Simulation summary

Pb2CdUO6 (P21/c) by r²SCAN -> average volume per atom 15.4 Å^3/atom
Sc3Mg (#123) by r²SCAN -> average volume per atom 24.4 Å^3/atom
LiCa2InGe2 (Pnma) by r²SCAN -> average volume per atom 22.4 Å^3/atom; vs expt.: volume 22.66 Å³/atom (223 K, diffraction)
(NH4)2TiF5 (#62) by r2SCAN+U+rVV10 -> average volume per atom 8.2 Å^3/atom; vs expt.: volume 8.31 Å³/atom (293 K, diffraction)
C21H12Cl2N2O3 (#2) by r2SCAN+rVV10 -> average volume per atom 10.4 Å^3/atom
Ba3Dy2O5Cl2 (I4/mmm) by r²SCAN -> average volume per atom 20.3 Å^3/atom
C13H11FeNO (#2) by r2SCAN+rVV10 -> average volume per atom 9.2 Å^3/atom
RhNbO4 (Cmmm) by r²SCAN -> average volume per atom 11.1 Å^3/atom
ZrCuAuIn (#216) by r²SCAN -> average volume per atom 18.0 Å^3/atom
K5TcO4F2 (Amm2) by r²SCAN -> average volume per atom 19.5 Å^3/atom
VSbS4 (#12) by r2SCAN+rVV10 -> average volume per atom 21.1 Å^3/atom
CsTl2InF6 (#166) by r²SCAN -> average volume per atom 23.3 Å^3/atom